First-principles data

Within HSE06, the (0 1 0) facet of FeSeS in P21/c (film 5.5 angstroms in thickness) (remark: doubtful: the k-points may have missed a band edge, or a crossing of bands) is found to have a calculated band gap of 1.8 eV.

The (0 1 0) facet of SrSiO3 in Pna21 (film 11.3 angstroms in thickness) was studied in r2SCAN+D3(BJ)-ATM, where its calculated band gap equals 4.5 eV.

Au2In6Sn in P-3m1 was studied in HSE06, where its calculated band gap equals 0.0 eV.

Within PBEsol+SOC, the (11-20) facet of BaGdO2 in R-3m (film 5.3 angstroms in thickness) is found to have a calculated band gap of 0.0 eV.

Within HSE06, the (11-20) surface of In2Al2PAs3 in P3m1 (6.2 Å film) is found to have a calculated band gap of 1.7 eV.

Within HSE06, the (1 0 0) facet of YCoSi in P4/nmm (film 3.9 angstroms in thickness) is found to have a calculated band gap of 0.0 eV.

Within HISS, the (101) surface of Zr4AlAs in P4/mcc (8.4 Å film) is found to have a calculated band gap of 0.0 eV.

The (11-20) surface of Hf2S3 in R-3 (9.1 Å film) was studied in HISS, where its calculated band gap equals 0.0 eV.

Mg3PdCu in Cmcm was studied in PBEsol, where its calculated band gap equals 0.0 eV.

The (110) surface of TiTaMoAl in P4mm (9.2 Å film) was studied in HSE06, where its calculated band gap equals 0.0 eV.

The (1 1 0) facet of cubic CsK2Sb (film 12.1 angstroms in thickness) was studied in HSEsol, where its calculated band gap equals 0.9 eV. Experimentally, bulk CsK2Sb (Fm-3m) has a band gap of 1.0 eV.

The (1 0 0) facet of LuCuAs2 in P4/nmm (film 9.5 angstroms in thickness) was studied in HSE06, where its calculated band gap equals 0.0 eV.

Within MS-PBEl, Sr2CoMoO6 in I4/m is found to have a calculated band gap of 0.0 eV.

The (0 1 0) facet of ordered PbS0.5Se0.5 in Fmmm (film 15.0 angstroms in thickness) was studied in HSE06, where its calculated band gap equals 1.3 eV. As measured, bulk PbS0.5Se0.5 (alloy, Fm-3m) has a band gap of 0.33 eV (300 K).

The (1 1 0) facet of YNb2Ru3 in P4/mmm (film 4.4 angstroms in thickness) was studied in HSE12, where its calculated band gap equals 0.0 eV.

ScAgTe2 in P-3m1 was studied in PBE0, where its calculated band gap equals 1.5 eV.

The (010) surface of CoPS in Pmn21 (13.1 Å film) was studied in HISS, where its calculated band gap equals 0.0 eV. Experiment gives bulk CoPS (pyrite-type derivative, tetragonal) a band gap of 0.4 eV (298 K).

Al2Te3 in Cc was studied in MGGAC, where its calculated band gap equals 2.3 eV. In the lab, Al2Te3 (phase not stated) shows a band gap of 2.4 eV.

Within SCAN+rVV10, the (11-20) facet of KClF2 in R-3m (film 13.0 angstroms in thickness) is found to have a calculated band gap of 3.8 eV.

The (0 0 1) facet of MgAgCu in P4/nmm (film 10.0 angstroms in thickness) was studied in r²SCAN, where its calculated band gap equals 0.0 eV.

Within PBEsol, MgZn2S3 in I-4m2 is found to have a calculated band gap of 2.4 eV.

The (10-10) surface of NiCu2 in P-3m1 (10.8 Å film) was studied in r2SCAN+rVV10, where its calculated band gap equals 0.0 eV.

Within MS-B86bl, the (0 0 1) facet of ordered Zr0.2Ti0.8 in I4/m (film 8.3 angstroms in thickness) is found to have a calculated band gap of 0.0 eV.

Within HSE06, LaNiO6I in P312 is found to have a calculated band gap of 4.1 eV.

KO3I in P21/m was studied in HSE06@PBE, where its calculated band gap equals 4.1 eV. As measured, KO3I (P1) has an optical gap of 4.02 eV (single crystal, 298 K, optical absorption edge).

The (1 0 0) facet of Cd3Zn3S4Se2 in C2 (film 18.1 angstroms in thickness) was studied in HSE06, where its calculated band gap equals 2.5 eV.

Within vdW-DF, Ba2SrAl2SnO9 in P-3m1 is found to have a calculated band gap of 0.0 eV.

The (11-20) facet of NiAg2Cu4 in R3m (film 4.0 angstroms in thickness) was studied in HSE06, where its calculated band gap equals 0.0 eV.

The (010) surface of Ca2Zn3In in Cm (6.8 Å film) was studied in HSE06, where its calculated band gap equals 0.0 eV.

The (0 1 0) facet of PtNi5Al6 in Cmmm (film 18.5 angstroms in thickness) was studied in HSE06, where its calculated band gap equals 0.0 eV.

CaLa2Cu3 in P4/mmm was studied in HSE06, where its calculated band gap equals 0.0 eV.

LiNbO2 in R3m was studied in HISS+SOC, where its calculated band gap equals 2.7 eV.